At the GGA-PBE level, B1 lanthanum monoantimonide shows a volume of 35.1 A^3/atom. In the lab, it shows a volume of 34.35 Å³/atom (diffraction).